Formula & Symmetry & Theory & Volume [Å³/atom] & lab value \\
\hline
FePtNi6 & P-6m2 & PET-OMat-S (machine-learned potential) & 11.6 & - \\
Sc5CuSe5S3 & Cm, no. 8 & DFT-HSE06 & 23.1 & - \\
TiVO4 & P21/m & DFT-HSE06 & 15.9 & - \\
Zn2SeTe & R3m, no. 160 & SevenNet-0+D3(BJ) (machine-learned potential) & 25.4 & - \\
Ga5P2Sb3 & Imm2, no. 44 & DFT-PBEsol & 24.8 & - \\
MgCdCuZn3O6 & P3 & DFT-PBEsol & 12.4 & - \\
Cr3Ir & Immm, no. 71 & DFT-r2SCAN & 12.1 & Cr3Ir (Pm-3n): volume = 12.85 Å³/atom (diffraction) \\
ZrSe & Cmcm, no. 63 & optB86b-vdW & 19.8 & - \\
CsCaBr3 & Cmcm & DFT-HSE06 & 37.1 & - \\
Ca2Pd2Bi & P4/mbm, no. 127 & r2SCAN+rVV10+SOC & 22.7 & - \\
MgS & Cm & DFT-PBEsol & 22.5 & MgS (Fm-3m): volume = 17.61 Å³/atom (diffraction) \\
Fe2Pd8Sb & C2/m & DFT-PBEsol & 14.6 & - \\
BeZn4S5 & I-4m2, no. 119 & PET-OMAD-S (machine-learned potential) & 18.1 & - \\
Hf2ZrN & Pnna, no. 52 & DFT-PBEsol & 17.3 & - \\
Fe5Co6Si & Immm, no. 71 & DFT-PBEsol & 10.9 & - \\
W2Mo3S9Se & Cm, no. 8 & r2SCAN+D3(BJ) & 18.2 & - \\
In4Ga4Al4P11N & Fmm2, no. 42 & PET-OMat-S (machine-learned potential) & 21.5 & - \\
Sn2S2SeTe & Pm, no. 6 & r2SCAN+D3(BJ) & 26.2 & - \\
Ta3VPt12 & Fmm2, no. 42 & PET-OMAD-S (machine-learned potential) & 15.1 & - \\
CaMgAu4In2 & R-3m, no. 166 & DFT-r2SCAN & 20.3 & - \\
U2Ir2Sn & P4/mbm, no. 127 & MACE-MPA-0 (machine-learned potential) & 20.9 & - \\
MgZnSc4Se8 & F-43m, no. 216 & PET-MAD-S 1.6 (machine-learned potential) & 24.3 & - \\
Pt2NiCu9 & P-3m1, no. 164 & r2SCAN+rVV10 & 11.9 & - \\
SrCa3Rh & P-1, no. 2 & r2SCAN+SOC & 36.0 & - \\
rock-salt AmAs & - & DFT-r2SCAN & 26.5 & - \\
TaMnNi6 & P4/mmm, no. 123 & DFT-r2SCAN & 11.6 & - \\
Ba2CPNBr2 & Cm, no. 8 & DFT (LDA) & 28.2 & - \\
InAl3P2As2 & Cm, no. 8 & DFT-PBEsol & 22.8 & - \\
Y3As2Bi & P-3m1, no. 164 & SevenNet-0 (machine-learned potential) & 26.9 & - \\
Mn2Fe4CoNi4Pd & Pmm2, no. 25 & PET-OMat-S (machine-learned potential) & 11.4 & - \\
Hf2VSi2Ge & Cmmm, no. 65 & PET-OMat-S (machine-learned potential) & 16.6 & - \\
Rb4KH5 & R-3m, no. 166 & DFT-PBEsol & 25.2 & - \\